Relaxed structures from a DFT study of Pd on Ta's site in Ta3N5 (Cmcm)

They can include metastable forms and reference structures, such as a clean host or a free molecule. Learned potentials proposed many of the starting structures, and made any amorphous part.

A periodic cell (N50PdTa29, charge +3), relaxed in r2SCAN with forces of up to 0.25 eV/Å left:
80
Lattice="0 -10.2616 0 0 0 10.2984 -9.6807 -5.1308 0" pbc="T T T"
N -0.002 -7.203 0.524
Ta -9.674 -6.827 0.512
Ta -7.703 -11.661 0.639
Ta -3.87 -11.628 0.625
Ta -5.798 -6.495 0.622
Ta -1.968 -6.528 0.647
N -5.786 -12.256 0.714
N -3.892 -7.134 0.711
N -7.728 -7.072 0.814
N -1.945 -1.943 0.81
N -7.727 -9.795 1.208
N -3.882 -9.778 1.233
N -1.946 -4.66 1.204
N -5.804 -4.646 1.232
N -0.016 -9.697 2.118
Pd -0.004 -7.388 2.542
N -7.656 -12.518 2.571
Ta -7.712 -8.287 2.574
Ta -3.892 -8.246 2.571
N -5.787 -7.577 2.58
N -2.03 -7.357 2.568
Ta -1.979 -3.155 2.575
Ta -5.804 -3.111 2.571
N -0.001 -2.548 2.578
N -3.892 -2.446 2.579
N -0.012 -10.174 3.141
N -7.745 -9.802 3.945
N -3.878 -9.782 3.913
N -1.931 -4.669 3.947
N -5.807 -4.648 3.92
N -5.793 -12.256 4.432
N -7.728 -7.091 4.351
N -3.888 -7.136 4.434
N -1.951 -1.962 4.354
Ta -7.714 -11.675 4.508
Ta -3.874 -11.63 4.521
Ta -5.798 -6.498 4.528
Ta -1.96 -6.543 4.498
N -0.002 -7.26 4.585
Ta -9.677 -6.828 4.628
Ta -7.696 -8.953 5.783
Ta -3.905 -8.903 5.755
Ta -5.777 -3.772 5.757
Ta -1.987 -3.817 5.782
N -9.675 -8.295 5.892
N -5.835 -8.302 5.929
N -3.843 -3.174 5.926
N -7.704 -13.463 5.97
Ta -0.005 -8.72 6.009
N -1.973 -8.333 5.967
N -9.677 -5.568 6.202
N -7.675 -10.759 6.387
N -3.859 -10.753 6.363
N -5.803 -5.621 6.367
N -2.015 -5.626 6.383
N -5.723 -12.924 7.725
Ta -7.559 -12.246 7.726
Ta -3.794 -12.232 7.723
N -7.824 -7.774 7.731
N -3.948 -7.809 7.723
N -0.001 -7.731 7.719
Ta -5.863 -7.11 7.724
Ta -2.103 -7.112 7.724
Ta -9.669 -6.96 7.728
N -1.85 -2.645 7.731
N -7.67 -10.746 9.059
N -3.856 -10.749 9.084
N -5.807 -5.619 9.081
N -2.025 -5.616 9.055
N -9.679 -5.551 9.264
Ta -0.005 -8.705 9.431
N -7.705 -13.457 9.488
N -5.836 -8.297 9.524
N -1.975 -8.326 9.486
N -3.849 -3.17 9.529
N -9.679 -8.288 9.585
Ta -7.689 -8.943 9.67
Ta -3.906 -8.897 9.689
Ta -5.781 -3.771 9.689
Ta -2.002 -3.811 9.664

A periodic cell (N50PdTa29, charge +3), relaxed in HSE06 with forces of up to 0.38 eV/Å left:
80
Lattice="0 -10.2616 0 0 0 10.2984 -9.6807 -5.1308 0" pbc="T T T"
Ta -9.675 -6.858 0.507
Ta -7.71 -11.677 0.638
Ta -3.872 -11.634 0.625
N -0.002 -7.267 0.567
Ta -5.798 -6.502 0.619
Ta -1.963 -6.544 0.644
N -5.791 -12.267 0.72
N -3.889 -7.145 0.718
N -7.725 -7.105 0.797
N -1.951 -1.976 0.793
N -7.738 -9.804 1.195
N -3.869 -9.782 1.225
N -1.944 -4.669 1.194
N -5.817 -4.65 1.223
N -0.012 -10.212 2.093
N -7.659 -12.501 2.576
Ta -7.708 -8.295 2.57
Ta -3.886 -8.239 2.574
N -5.787 -7.584 2.57
N -2.027 -7.341 2.577
Pd -0.003 -7.299 2.589
Ta -1.982 -3.162 2.571
Ta -5.81 -3.104 2.575
N -0.001 -2.552 2.568
N -3.893 -2.45 2.57
N -0.015 -9.762 3.087
N -3.863 -9.778 3.919
N -5.819 -4.646 3.923
N -7.718 -9.795 3.951
N -1.955 -4.659 3.955
N -7.73 -7.094 4.338
N -1.947 -1.963 4.341
N -5.784 -12.266 4.423
N -3.897 -7.144 4.424
Ta -7.705 -11.666 4.511
Ta -3.869 -11.628 4.525
Ta -5.803 -6.497 4.529
Ta -1.969 -6.531 4.503
N -0.002 -7.205 4.606
Ta -9.676 -6.852 4.648
Ta -3.899 -8.896 5.747
Ta -5.783 -3.767 5.749
Ta -7.676 -8.943 5.777
Ta -2.009 -3.809 5.782
N -9.676 -8.285 5.886
N -5.828 -8.29 5.929
N -3.851 -3.161 5.924
N -7.705 -13.443 5.961
Ta -0.004 -8.703 5.997
N -1.973 -8.311 5.961
N -9.678 -5.558 6.177
N -7.665 -10.744 6.381
N -3.863 -10.747 6.352
N -5.805 -5.617 6.354
N -2.029 -5.612 6.382
N -5.725 -12.916 7.721
Ta -7.552 -12.241 7.723
Ta -3.798 -12.222 7.725
N -7.818 -7.76 7.72
N -3.946 -7.798 7.722
N -0.001 -7.747 7.717
Ta -5.859 -7.1 7.724
Ta -2.113 -7.106 7.721
Ta -9.668 -6.964 7.734
N -1.855 -2.629 7.718
N -7.667 -10.754 9.065
N -3.857 -10.75 9.091
N -5.804 -5.619 9.088
N -2.017 -5.622 9.065
N -9.678 -5.558 9.267
Ta -0.005 -8.71 9.434
N -7.705 -13.45 9.476
N -9.678 -8.3 9.543
N -5.831 -8.296 9.515
N -1.973 -8.318 9.476
N -3.85 -3.167 9.518
Ta -7.686 -8.95 9.666
Ta -3.902 -8.899 9.695
Ta -5.783 -3.771 9.694
Ta -2.002 -3.817 9.667

A periodic cell (N50PdTa29, charge +2, net moment 1 μB), relaxed in HSE06 with forces of up to 0.13 eV/Å left:
80
Lattice="0 -10.2616 0 0 0 10.2984 -9.6807 -5.1308 0" pbc="T T T"
Ta -9.675 -6.775 0.548
Ta -7.715 -11.67 0.644
Ta -3.871 -11.63 0.624
N -0.002 -7.225 0.551
Ta -5.799 -6.503 0.62
N -5.787 -12.263 0.717
N -3.892 -7.142 0.716
Ta -1.957 -6.537 0.65
N -7.728 -7.108 0.801
N -1.95 -1.976 0.797
N -7.732 -9.8 1.197
N -3.879 -9.777 1.226
N -1.952 -4.666 1.195
N -5.808 -4.647 1.22
N -9.678 -15.245 1.999
N -7.653 -12.495 2.572
Ta -7.724 -8.294 2.572
Ta -3.889 -8.237 2.575
N -5.786 -7.572 2.574
N -2.034 -7.336 2.574
Pd -0.003 -7.329 2.571
Ta -1.966 -3.16 2.57
Ta -5.809 -3.102 2.571
N -0.001 -2.607 2.571
N -3.894 -2.437 2.571
N -9.674 -15.277 3.154
N -7.724 -9.801 3.949
N -3.872 -9.779 3.924
N -1.952 -4.665 3.95
N -5.811 -4.646 3.925
N -7.728 -7.109 4.346
N -1.948 -1.978 4.348
N -5.787 -12.265 4.425
N -3.893 -7.14 4.429
Ta -7.717 -11.671 4.505
Ta -3.87 -11.634 4.524
Ta -5.802 -6.499 4.53
Ta -1.958 -6.534 4.498
N -0.002 -7.226 4.589
Ta -9.676 -6.769 4.606
Ta -7.708 -8.934 5.766
Ta -3.902 -8.89 5.751
Ta -5.781 -3.764 5.751
Ta -1.98 -3.803 5.768
N -9.678 -8.272 5.887
N -5.835 -8.29 5.934
N -3.846 -3.162 5.929
N -7.705 -13.44 5.965
Ta -0.004 -8.716 5.981
N -1.972 -8.308 5.965
N -9.679 -5.551 6.196
N -7.682 -10.743 6.377
N -3.862 -10.744 6.351
N -5.809 -5.614 6.357
N -2.011 -5.611 6.379
N -5.732 -12.91 7.722
Ta -7.564 -12.235 7.724
Ta -3.801 -12.227 7.723
N -7.809 -7.762 7.725
N -3.941 -7.791 7.725
N -0.001 -7.767 7.722
Ta -5.859 -7.104 7.725
Ta -2.102 -7.099 7.724
Ta -9.669 -6.99 7.722
N -1.865 -2.629 7.723
N -7.67 -10.742 9.064
N -3.853 -10.745 9.089
N -5.809 -5.613 9.091
N -2.013 -5.609 9.065
N -9.679 -5.554 9.254
N -7.707 -13.441 9.48
Ta -0.006 -8.717 9.459
N -5.834 -8.292 9.515
N -1.973 -8.31 9.482
N -3.848 -3.161 9.517
N -9.678 -8.268 9.558
Ta -7.706 -8.934 9.674
Ta -3.904 -8.893 9.693
Ta -5.784 -3.761 9.691
Ta -1.983 -3.799 9.674

A periodic cell (N50PdTa29, charge +1, net moment 2 μB), relaxed in HSE06 with forces of up to 0.25 eV/Å left:
80
Lattice="0 -10.2616 0 0 0 10.2984 -9.6807 -5.1308 0" pbc="T T T"
Ta -7.714 -11.672 0.644
Ta -3.861 -11.639 0.624
N -0.002 -7.228 0.554
Ta -9.674 -6.66 0.575
Ta -5.81 -6.508 0.62
N -5.783 -12.264 0.717
N -3.896 -7.14 0.715
Ta -1.959 -6.538 0.65
N -7.729 -7.139 0.784
N -1.946 -2.005 0.781
N -7.742 -9.811 1.204
N -3.878 -9.78 1.225
N -1.942 -4.674 1.202
N -5.81 -4.649 1.221
N 0 -10.202 1.957
N -7.65 -12.501 2.572
Ta -7.75 -8.297 2.575
Ta -3.892 -8.238 2.575
N -5.791 -7.568 2.574
Pd -0.004 -7.366 2.572
N -2.038 -7.346 2.574
Ta -1.94 -3.161 2.575
Ta -5.805 -3.102 2.573
N -0.001 -2.637 2.565
N -3.889 -2.429 2.572
N -9.679 -15.385 3.158
N -7.739 -9.81 3.942
N -3.871 -9.779 3.925
N -1.939 -4.673 3.944
N -5.812 -4.647 3.927
N -5.784 -12.264 4.427
N -7.732 -7.14 4.362
N -3.898 -7.138 4.431
N -1.945 -2.004 4.363
Ta -7.716 -11.67 4.51
Ta -3.859 -11.638 4.527
Ta -5.815 -6.505 4.53
Ta -1.96 -6.535 4.502
N -0.002 -7.23 4.587
Ta -9.676 -6.615 4.562
Ta -7.738 -8.91 5.754
Ta -3.906 -8.891 5.751
Ta -5.778 -3.763 5.753
Ta -1.949 -3.778 5.755
N -5.837 -8.293 5.937
N -9.678 -8.235 5.901
N -3.842 -3.162 5.931
N -7.701 -13.439 5.97
Ta -0.004 -8.707 5.991
N -1.976 -8.306 5.97
N 0.001 -0.399 6.228
N -7.691 -10.736 6.37
N -3.857 -10.744 6.355
N -5.814 -5.614 6.358
N -1.998 -5.603 6.371
N -5.734 -12.906 7.723
Ta -7.564 -12.216 7.725
Ta -3.801 -12.237 7.723
N -7.797 -7.776 7.726
N -3.939 -7.785 7.725
N 0 -7.744 7.724
Ta -5.857 -7.113 7.723
Ta -2.101 -7.08 7.724
Ta -9.669 -7.04 7.718
N -1.877 -2.64 7.725
N -7.675 -10.736 9.07
N -3.849 -10.746 9.09
N -5.814 -5.615 9.089
N -2.006 -5.604 9.07
N 0.001 -0.403 9.235
N -7.704 -13.44 9.477
Ta -0.006 -8.71 9.454
N -5.834 -8.296 9.512
N -1.976 -8.307 9.478
N -9.678 -8.244 9.545
N -3.847 -3.164 9.516
Ta -7.729 -8.915 9.689
Ta -3.906 -8.894 9.693
Ta -5.782 -3.764 9.692
Ta -1.96 -3.782 9.689

A periodic cell (N50PdTa29, net moment 1 μB), relaxed in HSE06 with forces of up to 0.83 eV/Å left:
80
Lattice="0 -10.2616 0 0 0 10.2984 -9.6807 -5.1308 0" pbc="T T T"
N -0.002 -7.182 0.543
Ta -7.716 -11.664 0.648
Ta -3.857 -11.64 0.63
Ta -9.668 -6.666 0.555
Ta -5.809 -6.504 0.622
N -5.783 -12.264 0.719
N -3.898 -7.138 0.715
Ta -1.957 -6.529 0.652
N -7.729 -7.136 0.786
N -1.946 -2.009 0.782
N -7.73 -9.806 1.203
N -3.881 -9.779 1.23
N -1.953 -4.671 1.204
N -5.806 -4.646 1.23
N -0.023 -10.138 1.839
N -0.001 -2.692 2.541
N -7.651 -12.499 2.573
Ta -7.761 -8.29 2.588
Ta -3.889 -8.232 2.578
N -5.783 -7.558 2.58
N -2.037 -7.344 2.575
Pd -0.005 -7.348 2.563
Ta -1.929 -3.152 2.585
Ta -5.808 -3.095 2.58
N -3.897 -2.418 2.58
N -0.015 -0.114 3.054
N -7.74 -9.806 3.947
N -3.877 -9.774 3.928
N -1.941 -4.67 3.949
N -5.808 -4.643 3.932
N -5.791 -12.258 4.436
N -7.743 -7.116 4.363
N -3.893 -7.132 4.439
N -1.937 -1.982 4.365
Ta -7.725 -11.669 4.52
Ta -3.853 -11.633 4.53
Ta -9.676 -6.472 4.508
Ta -5.821 -6.501 4.531
Ta -1.953 -6.535 4.512
N -0.003 -7.249 4.565
Ta -7.76 -8.902 5.757
Ta -3.906 -8.886 5.759
Ta -5.776 -3.754 5.762
Ta -1.926 -3.768 5.755
N -9.677 -8.255 5.921
N -5.838 -8.289 5.933
N -3.839 -3.155 5.927
N -7.706 -13.439 5.971
Ta -0.003 -8.753 5.973
N -1.97 -8.306 5.972
N 0.001 -0.407 6.328
N -7.719 -10.738 6.376
N -3.86 -10.74 6.363
N -5.807 -5.609 6.363
N -1.966 -5.604 6.376
N -9.68 -12.906 7.742
N -5.746 -12.916 7.727
Ta -7.594 -12.225 7.729
Ta -3.806 -12.245 7.724
N -7.779 -7.787 7.731
N -3.925 -7.794 7.728
Ta -9.667 -7.073 7.68
Ta -5.846 -7.12 7.721
Ta -2.067 -7.088 7.727
N -1.892 -2.654 7.732
N -7.664 -10.739 9.067
N -3.85 -10.746 9.092
N -5.81 -5.616 9.089
N -2.017 -5.608 9.068
N -9.676 -5.548 9.235
N -7.706 -13.441 9.491
Ta -0.006 -8.728 9.494
N -9.678 -8.283 9.541
N -5.828 -8.291 9.518
N -1.97 -8.31 9.491
N -3.852 -3.161 9.52
Ta -7.728 -8.918 9.685
Ta -3.902 -8.894 9.695
Ta -5.785 -3.765 9.695
Ta -1.96 -3.782 9.687

A periodic cell (N50PdTa29, charge -1), relaxed in HSE06:
80
Lattice="0 -10.2616 0 0 0 10.2984 -9.6807 -5.1308 0" pbc="T T T"
Ta -3.865 -11.632 0.611
Ta -5.812 -6.499 0.614
Ta -0.001 -1.327 0.627
Ta -7.739 -11.644 0.661
Ta -1.941 -6.518 0.666
N -5.794 -12.24 0.755
N -7.75 -7.103 0.761
N -3.896 -7.111 0.751
N -0.002 -7.066 0.843
N -1.935 -1.962 0.765
N -7.731 -9.77 1.225
N -3.893 -9.78 1.212
N -0.001 -9.748 1.18
N -5.8 -4.648 1.212
N -1.962 -4.637 1.223
N -7.683 -12.685 2.573
Ta -3.906 -8.273 2.574
Pd -0.008 -8.273 2.575
Ta -7.759 -8.236 2.573
N -5.822 -7.544 2.573
N -2.016 -7.538 2.572
Ta -5.806 -3.138 2.573
Ta -1.954 -3.105 2.574
N -3.869 -2.415 2.572
N -0.006 -2.42 2.573
N -7.705 -9.768 3.925
N -3.892 -9.78 3.937
N -5.797 -4.648 3.937
N -1.974 -4.635 3.927
N -9.679 -14.878 3.973
N -0.004 -7.057 4.299
N -5.795 -12.241 4.391
N -7.751 -7.101 4.385
N -3.897 -7.112 4.396
N -1.938 -1.961 4.381
Ta -7.742 -11.642 4.494
Ta -3.869 -11.63 4.541
Ta -5.815 -6.497 4.538
Ta -1.942 -6.514 4.489
Ta -0.005 -1.331 4.523
Ta -7.751 -8.89 5.751
Ta -3.871 -8.872 5.768
Ta 0.001 -8.885 5.758
Ta -1.93 -3.764 5.753
Ta -5.809 -3.744 5.769
N -7.741 -13.392 5.904
N -9.679 -8.266 5.909
N -5.811 -8.283 5.925
N -1.933 -8.257 5.902
N -3.864 -3.15 5.922
N -7.781 -10.737 6.354
N -3.856 -10.731 6.37
N -5.822 -5.601 6.37
N -1.906 -5.605 6.355
N -0.003 -0.46 6.376
N -9.675 -12.924 7.726
N -5.805 -12.943 7.724
Ta -3.846 -12.266 7.725
Ta -7.743 -12.249 7.725
N -7.744 -7.816 7.725
N -3.864 -7.813 7.724
Ta -9.668 -7.137 7.724
Ta -5.804 -7.139 7.726
Ta -1.909 -7.119 7.726
N -1.927 -2.684 7.724
N -7.759 -10.739 9.091
N -3.851 -10.731 9.075
N -9.678 -5.595 9.07
N -5.819 -5.601 9.076
N -1.914 -5.606 9.089
N -7.742 -13.393 9.544
N -9.679 -8.269 9.539
N -5.811 -8.284 9.525
N -1.933 -8.258 9.547
N -3.865 -3.151 9.528
Ta -7.754 -8.891 9.692
Ta -3.873 -8.873 9.677
Ta -0.001 -8.886 9.691
Ta -1.932 -3.765 9.692
Ta -5.812 -3.743 9.676

A periodic cell (N50PdTa29, charge -2, net moment 1 μB), relaxed in HSE06:
80
Lattice="0 -10.2616 0 0 0 10.2984 -9.6807 -5.1308 0" pbc="T T T"
Ta -3.856 -11.625 0.604
Ta -9.679 -6.489 0.599
Ta -5.818 -6.493 0.607
N -5.775 -12.251 0.72
Ta -7.748 -11.667 0.673
N -3.912 -7.123 0.712
Ta -1.928 -6.54 0.676
N -7.749 -7.115 0.758
N -0.002 -7.103 0.791
N -1.933 -1.975 0.762
N -9.677 -14.929 1.173
N -7.738 -9.781 1.218
N -3.884 -9.778 1.214
N -5.805 -4.645 1.213
N -1.951 -4.648 1.218
N -7.585 -12.556 2.573
Pd 0 -8.394 2.574
Ta -7.765 -8.246 2.57
Ta -3.92 -8.239 2.573
N -5.827 -7.526 2.571
N -2.117 -7.411 2.572
Ta -5.781 -3.106 2.573
Ta -1.942 -3.115 2.57
N -0.003 -2.463 2.57
N -3.859 -2.404 2.571
N -7.719 -9.779 3.925
N -3.88 -9.778 3.933
N -5.803 -4.647 3.934
N -1.957 -4.647 3.928
N -9.676 -14.932 3.974
N -5.775 -12.25 4.423
N -7.75 -7.116 4.383
N -3.913 -7.123 4.431
N -0.003 -7.101 4.352
N -1.934 -1.976 4.38
Ta -7.748 -11.664 4.478
Ta -3.858 -11.624 4.545
Ta -5.822 -6.494 4.541
Ta -1.931 -6.536 4.473
Ta -0.002 -1.361 4.55
Ta -9.678 -14.015 5.735
Ta -7.747 -8.915 5.754
Ta -3.874 -8.874 5.764
Ta -1.931 -3.787 5.756
Ta -5.803 -3.745 5.765
N -7.737 -13.407 5.901
N -9.676 -8.298 5.916
N -5.816 -8.299 5.932
N -1.933 -8.274 5.902
N -3.855 -3.167 5.928
N -7.76 -10.748 6.364
N -3.853 -10.74 6.37
N -5.823 -5.609 6.37
N -1.923 -5.616 6.365
N 0 -0.479 6.378
N -5.8 -12.951 7.722
N -9.673 -12.935 7.723
Ta -7.737 -12.262 7.723
Ta -3.836 -12.28 7.724
N -7.744 -7.819 7.723
N -3.866 -7.823 7.723
Ta -5.81 -7.151 7.723
Ta -9.665 -7.147 7.722
Ta -1.908 -7.132 7.723
N -1.922 -2.687 7.722
N -7.742 -10.749 9.078
N -3.847 -10.741 9.071
N -9.676 -5.612 9.064
N -5.819 -5.61 9.071
N -1.926 -5.616 9.077
N -7.738 -13.408 9.543
N -9.678 -8.299 9.53
N -5.817 -8.299 9.515
N -1.933 -8.274 9.544
N -3.857 -3.168 9.518
Ta -9.68 -14.018 9.705
Ta -7.75 -8.914 9.685
Ta -3.877 -8.875 9.677
Ta -1.933 -3.787 9.686
Ta -5.806 -3.746 9.677

A periodic cell (N50PdTa29, charge -3), relaxed in HSE06 with forces of up to 0.19 eV/Å left:
80
Lattice="0 -10.2616 0 0 0 10.2984 -9.6807 -5.1308 0" pbc="T T T"
Ta -3.851 -11.61 0.597
Ta -9.679 -6.505 0.582
Ta -5.823 -6.48 0.6
N -5.757 -12.25 0.689
Ta -7.756 -11.677 0.684
N -3.928 -7.125 0.678
Ta -1.917 -6.549 0.686
N -7.747 -7.12 0.754
N -0.002 -7.108 0.757
N -1.933 -1.981 0.759
N -9.676 -14.968 1.173
N -7.747 -9.779 1.214
N -3.876 -9.766 1.217
N -5.812 -4.633 1.215
N -1.942 -4.646 1.215
N -7.488 -12.417 2.573
Pd -0.01 -8.489 2.583
Ta -7.772 -8.248 2.568
Ta -3.932 -8.198 2.573
N -5.835 -7.509 2.571
N -2.214 -7.275 2.572
Ta -5.766 -3.066 2.572
Ta -1.934 -3.119 2.569
N -0.003 -2.486 2.569
N -3.851 -2.388 2.571
N -7.731 -9.778 3.927
N -3.871 -9.768 3.931
N -5.811 -4.636 3.932
N -1.946 -4.646 3.93
N -9.675 -14.978 3.979
N -7.748 -7.123 4.387
N -0.004 -7.113 4.377
N -1.936 -1.985 4.385
N -5.76 -12.248 4.455
Ta -7.757 -11.673 4.465
N -3.928 -7.125 4.465
Ta -5.826 -6.482 4.546
Ta -1.921 -6.545 4.463
Ta -3.854 -11.612 4.551
Ta -0.002 -1.384 4.571
Ta -9.678 -14.02 5.71
Ta -7.745 -8.929 5.756
Ta -3.877 -8.867 5.762
Ta -1.934 -3.8 5.758
Ta -5.803 -3.739 5.762
N -7.738 -13.413 5.898
N -9.676 -8.32 5.925
N -5.822 -8.305 5.939
N -1.933 -8.282 5.901
N -3.851 -3.174 5.936
N -7.744 -10.752 6.372
N -3.853 -10.739 6.373
N -9.68 -5.62 6.387
N -5.823 -5.607 6.372
N -1.941 -5.621 6.372
N -5.801 -12.953 7.722
N -9.672 -12.934 7.723
Ta -7.742 -12.267 7.723
Ta -3.835 -12.284 7.723
N -7.743 -7.817 7.723
N -3.866 -7.826 7.724
Ta -9.665 -7.151 7.722
Ta -5.812 -7.154 7.723
Ta -1.903 -7.138 7.723
N -1.924 -2.686 7.722
N -7.724 -10.751 9.07
N -3.846 -10.739 9.067
N -9.676 -5.621 9.057
N -5.819 -5.608 9.067
N -1.943 -5.62 9.069
N -7.738 -13.413 9.546
N -9.678 -8.318 9.521
N -5.821 -8.302 9.507
N -1.932 -8.28 9.546
N -3.852 -3.172 9.51
Ta -9.679 -14.021 9.733
Ta -7.748 -8.925 9.681
Ta -3.878 -8.868 9.679
Ta -1.935 -3.8 9.682
Ta -5.805 -3.74 9.68

A periodic cell (N50PdTa29, charge -4, net moment 1 μB), relaxed in HSE06 with forces of up to 0.15 eV/Å left:
80
Lattice="0 -10.2616 0 0 0 10.2984 -9.6807 -5.1308 0" pbc="T T T"
Ta -3.857 -11.616 0.596
N -0.001 -7.005 0.643
Ta -9.679 -6.518 0.57
Ta -5.817 -6.486 0.601
N -5.756 -12.258 0.694
Ta -7.776 -11.672 0.68
N -7.742 -7.121 0.749
N -3.928 -7.133 0.684
Ta -1.897 -6.544 0.68
N -1.938 -1.985 0.751
N 0 -9.855 1.131
N -7.747 -9.771 1.22
N -3.876 -9.771 1.219
N -5.814 -4.639 1.217
N -1.947 -4.64 1.219
N -7.504 -12.415 2.572
Pd -0.021 -8.45 2.577
Ta -7.776 -8.242 2.574
Ta -3.926 -8.195 2.573
N -5.836 -7.512 2.571
N -2.196 -7.277 2.572
Ta -5.772 -3.062 2.571
Ta -1.932 -3.115 2.57
N -0.004 -2.462 2.571
N -3.849 -2.39 2.57
N -7.735 -9.77 3.928
N -3.872 -9.772 3.927
N -5.812 -4.639 3.927
N -1.946 -4.64 3.93
N -9.673 -14.989 4.016
N -5.755 -12.259 4.447
N -7.744 -7.12 4.393
N -1.94 -1.985 4.392
Ta -7.778 -11.671 4.468
N -3.931 -7.133 4.457
N -0.002 -6.999 4.496
Ta -5.821 -6.485 4.547
Ta -1.899 -6.543 4.465
Ta -3.857 -11.617 4.553
Ta -0.002 -1.392 4.583
Ta -9.679 -14.058 5.707
Ta -7.74 -8.931 5.76
Ta -3.874 -8.869 5.759
Ta -1.94 -3.802 5.76
Ta -5.806 -3.741 5.755
N -7.736 -13.42 5.896
N -9.677 -8.346 5.926
N -5.817 -8.3 5.937
N -1.933 -8.291 5.899
N -3.856 -3.168 5.935
N -7.689 -10.745 6.38
N -3.858 -10.741 6.374
N -5.817 -5.609 6.373
N -1.989 -5.616 6.38
N -0.002 -0.5 6.422
N -5.8 -12.97 7.721
N -9.671 -12.888 7.722
Ta -7.744 -12.266 7.722
Ta -3.841 -12.29 7.724
N -7.735 -7.821 7.721
N -3.867 -7.84 7.723
Ta -9.663 -7.172 7.726
Ta -5.805 -7.158 7.724
Ta -1.896 -7.137 7.719
N -1.932 -2.692 7.723
N -9.671 -5.633 9.024
N -7.679 -10.747 9.064
N -3.853 -10.742 9.067
N -5.813 -5.61 9.069
N -1.982 -5.617 9.063
N -7.737 -13.42 9.546
N -9.677 -8.347 9.517
N -5.818 -8.301 9.508
N -1.934 -8.291 9.544
N -3.856 -3.17 9.511
Ta -7.742 -8.932 9.686
Ta -3.875 -8.87 9.681
Ta 0 -8.923 9.735
Ta -1.941 -3.803 9.681
Ta -5.808 -3.74 9.683

A periodic cell (N50PdTa29, charge -5), relaxed in HSE06 with forces of up to 0.14 eV/Å left:
80
Lattice="0 -10.2616 0 0 0 10.2984 -9.6807 -5.1308 0" pbc="T T T"
N -0.034 -6.95 0.515
Ta -7.82 -11.704 0.646
Ta -3.875 -11.645 0.6
Ta -9.679 -6.5 0.587
Ta -5.821 -6.496 0.613
N -5.774 -12.301 0.692
N -3.929 -7.162 0.71
Ta -1.904 -6.556 0.711
N -7.751 -7.083 0.752
N -1.95 -1.977 0.772
N -9.634 -14.965 1.161
N -3.898 -9.799 1.226
N -7.788 -9.745 1.201
N -5.788 -4.655 1.217
N -1.946 -4.647 1.226
Pd -8.51 -13.845 2.607
Ta -5.836 -13.306 2.576
N -7.48 -12.068 2.569
Ta -7.785 -8.265 2.574
Ta -3.908 -8.222 2.576
N -5.838 -7.546 2.573
N -2.119 -7.368 2.576
Ta -1.945 -3.114 2.573
N -0.012 -2.464 2.574
N -3.883 -2.437 2.574
N -3.892 -9.802 3.926
N -7.787 -9.747 3.948
N -5.782 -4.659 3.936
N -1.948 -4.647 3.929
N -9.654 -14.981 3.985
N -3.931 -7.165 4.439
N -7.751 -7.086 4.395
Ta -1.91 -6.553 4.442
N -1.953 -1.982 4.379
N -5.776 -12.302 4.455
Ta -7.823 -11.708 4.497
Ta -5.824 -6.498 4.542
Ta -3.877 -11.647 4.555
N -0.039 -6.942 4.641
Ta -0.004 -1.386 4.571
Ta 0 -8.902 5.65
Ta -7.75 -8.941 5.758
Ta -3.88 -8.887 5.759
Ta -5.8 -3.764 5.765
Ta -1.945 -3.823 5.768
N -7.734 -13.445 5.947
N -5.824 -8.31 5.935
N -1.948 -8.311 5.903
N -3.856 -3.18 5.932
N -0.008 -3.205 5.928
N -3.873 -10.76 6.374
N -7.66 -10.742 6.392
N -5.801 -5.63 6.377
N -2.035 -5.62 6.391
N -0.052 -0.489 6.404
N -5.785 -12.985 7.725
Ta -7.748 -12.283 7.723
Ta -3.845 -12.298 7.728
N -3.88 -7.882 7.726
N -7.75 -7.782 7.723
N -0.006 -7.726 7.729
Ta -5.813 -7.174 7.726
Ta -1.908 -7.144 7.725
N -1.939 -2.703 7.725
Ta -0.001 -2.017 7.725
N -0.049 -0.491 9.043
N -3.868 -10.759 9.075
N -7.66 -10.737 9.05
N -5.802 -5.629 9.07
N -2.027 -5.619 9.061
N -7.734 -13.438 9.508
N -5.826 -8.307 9.517
N -1.95 -8.309 9.55
N -3.856 -3.181 9.52
N -0.008 -3.202 9.523
Ta -7.755 -8.935 9.691
Ta -3.884 -8.885 9.687
Ta -5.802 -3.763 9.682
Ta -1.944 -3.821 9.682
Ta -0.004 -8.899 9.783
